DFT results

trigonal CdHgSSe (#156) by WC -> bulk modulus B_0 59 GPa
zinc-blende ZnS, ε_[111] = -0.8%, uniaxial by PW91 -> average volume per atom 20.1 Å³/atom [experiment: unstrained ZnS (F-43m): volume = 19.78 Å³/atom (diffraction)]
trigonal Ga2AlN3 (#156) by PBEsol -> harmonic mean of the directional hole effective masses 0.457 m0, isotropic shear modulus μ (Hill approximation) 109.2 GPa, Hill Young's modulus E_H 275.7 GPa, single-crystal elastic constant C11 374.3 GPa, single-crystal elastic constant C12 119.6 GPa
TiSiC2 (P-4m2) by PBEsol -> formation energy -0.04 eV atom⁻¹
orthorhombic TaW2 (#69) by PBEsol -> density of states within about 0.2 eV of the Fermi energy 0.444 states/eV per atom, Fermi-surface average of v_F 7.830 10⁵ m/s, isotropic shear modulus μ (Hill approximation) 118.5 GPa, Hill Young's modulus E_H 312.0 GPa, Poisson's ratio ν_H in the Hill approximation 0.317, polycrystalline longitudinal sound velocity 4.863 km/s
B2 MgAg (Pm-3m), +4.5% biaxial strain in the (001) plane, other dimensions held by r2SCAN -> lowest zone-centre optic mode frequency (negative when imaginary) 169.3 cm-1, phonon contribution to the basal-plane electrical resistivity at room temperature 5.209 μΩ·cm, c-axis resistivity due to electron-phonon scattering at room temperature 5.230 μΩ·cm, dimensionless electron–phonon coupling λ_el-ph 0.319, electronic mean free path at room temperature 19.35 nm [experiment: unstrained MgAg (Pm-3m): resistivity = 4.873 μΩ cm]
hcp Mg (P63/mmc) by PBEsol -> θ_D^el 394.3 K [experiment: Debye temperature = 400 K (compiled low-temperature limit)]
rock-salt NaF (#225), at 1.5 GPa by revPBE (remark: doubtful) -> harmonic mean of the directional hole effective masses 2.693 m0
rock-salt BaTe, under biaxial strain of +2% in the (001) plane, other dimensions fixed by PBEsol -> mean NN distance 3.474 Å, shortest Ba nearest-neighbour distance 3.474 Å, maximum first-shell bond length around barium 3.543 Å
cubic HfPtSi (#216), -1.2% (001) biaxial strain by PBEsol on HSE06 bands + SOC -> isotropic average of the electron mobility at room temperature 56.84 cm² V⁻¹ s⁻¹, mean mobility of electrons parallel to the strained plane at room temperature 53.88 cm² V⁻¹ s⁻¹, out-of-plane electron mobility at room temperature under in-plane strain 62.77 cm² V⁻¹ s⁻¹, Tr(μ_h)/3 at room temperature 163.7 cm² V⁻¹ s⁻¹, μ_p (∥ strained plane, avg., 300 K) 172.9 cm² V⁻¹ s⁻¹, component of the hole mobility tensor normal to the strained plane at room temperature 145.2 cm² V⁻¹ s⁻¹
tetragonal GaAl2P3 (#119), ε_[001] = +0.8%, uniaxial by GFN1-xTB (tight binding) -> strain energy per atom 0.295 meV per atom, σ (uniaxial, tension positive) 0.547 GPa
cubic LaIn3 (#221) by PBE -> lowest zone-centre optic mode frequency (negative when imaginary) 71.56 cm-1
rhombohedral AlBP2 (#160) by PET-OMAD-S (machine-learned potential) -> isotropic shear modulus μ (Hill approximation) 63.34 GPa, Hill Young's modulus E_H 158.0 GPa, single-crystal elastic constant C11 174.3 GPa, single-crystal elastic constant C12 57.40 GPa, single-crystal elastic constant C13 54.85 GPa, single-crystal elastic constant C33 271.4 GPa
hexagonal Ti2InB (#194) by r2SCAN -> formation energy -0.46 eV atom⁻¹
tetragonal Na2HgO2 (#139), -1.5% (001) biaxial strain by PBE+D3(BJ) -> average volume per atom 15.0 Å³/atom [experiment: unstrained Na2HgO2 (I4/mmm): volume = 15.49 Å³/atom (diffraction)]
cubic Zn3CdSe4 (#215) by Stillinger-Weber (force field) -> mixing energy relative to ZnSe and CdSe in the F-43m structure 9.016 meV per atom
cubic LaH2 by r2SCAN -> room-temperature resistivity 21.7 μΩ·cm [experiment: resistivity = 30 μΩ cm (295 K)]
α-MoB2, at 5 GPa by PET-OMAD-S (machine-learned potential) -> average volume per atom 8.5 Å³/atom [experiment: MoB2 (P6/mmm) at ambient pressure: volume = 8.14 Å³/atom (diffraction)]
hcp Re (P63/mmc), +2.4% biaxial strain in the (0001) plane, other dimensions held by PBEsol -> mean NN distance 2.753 Å, shortest Re nearest-neighbour distance 2.753 Å, maximum first-shell bond length around rhenium 2.817 Å
Heusler ScAg2In by PET-OMAD-S (machine-learned potential) -> formation energy -0.36 eV atom⁻¹
TiAl2B6 (R-3m) by PET-OMAD-S (machine-learned potential) -> S-wave velocity of the polycrystalline material 6.577 km/s, θ_D^el 1063 K
B3 BeTe, at 6 GPa by GW (G₀W₀@LDA) -> theoretical lowest direct bandgap 4.577 eV [experiment: BeTe (zinc blende, F-43m) at ambient pressure: smallest direct gap = 4.1 eV (300 K, optical reflection)]
periclase (MgO), +2% (111) biaxial strain by GW (G₀W₀@PBE) -> theoretical lowest direct bandgap 6.638 eV [experiment: unstrained MgO (Fm-3m): band gap = 7.83 eV]
cubic BN (#216) by PBE -> harmonic mean of the directional hole effective masses 0.502 m0